RhO2 (P42/mnm) / GGA-PBEsol / DOS near E_F (about ±0.2 eV) 0.646 states/eV per atom
Ge2SiC (#156), neutral point defect V_C, 36-atom supercell / GFN1-xTB (tight binding) / DOS near E_F (about ±0.4 eV) 0.226 states/eV per atom
HfMn3Fe3Si4Ge2 (#1) / GGA-PBEsol (remark: not the ground state) / DOS near E_F (about ±0.4 eV) 0.694 states/eV per atom / degree of spin polarisation around E_F -20.83 % / maximum site-projected spin moment 1.557 μB / ΔE_mix vs. P2 HfMn3Fe3Ge6 and P2 HfMn3Fe3Si6 -5.102 meV per atom
tungsten molybdenum telluride WMoTe4 (#12), 2D sheet, layer number N = 1 / rev-vdW-DF2 / VBM depth below vacuum 5.00 eV
BeCo intermetallic (#221), point defect As_Be, site fraction 1/16 / SevenNet-0 (machine-learned potential) / ΔE_sub -0.38 eV
In3AlGa2S3Se3 (#8) / PBE0@PBE / computed electronic band gap 2.25 eV
InBP2 (#160), (11-20)-oriented surface, 5.4 Å slab / GGA-PBEsol / electron affinity 4.10 eV
RuFe2Ni intermetallic (#123), (110)-oriented surface, 8.4 Å slab / LDA (VWN) (remark: doubtful: it includes the strain energy of another functional's geometry) / surface energy per unit area 2.55 J m-2
orthorhombic GeSe, 2D sheet, 4-layer-thick film / GGA-PBEsol / VBM depth below vacuum 4.58 eV; vs lab value: GeSe (orthorhombic (GeS-type, Pnma)): ionisation energy 5.47 eV (photoemission)
Mo4S3Se4Te (#156), neutral point defect V_Mo (site 2 of 4), 48-atom supercell / LDA (remark: doubtful: the moment doesn't fit the electron count, so bands are partly filled on this k-mesh) / computed energy gap between occupied and unoccupied states 0.000 eV
AlB2-type CaGa2, (11-20)-oriented surface, 4.3 Å slab / GGA-PBE / ⟨d_NN⟩ 2.762 Å / distance between the top and bottom atomic planes of the slab 2.218 Å / shortest interatomic distance d_min 2.532 Å
titanium silicide TiSi (#65), neutral point defect Si_Ti, supercell size: 32 atoms, chemical potential limit: Ti-rich / WC (remark: doubtful: it includes the strain energy of another functional's geometry) / defect formation enthalpy ΔH_f 2.50 eV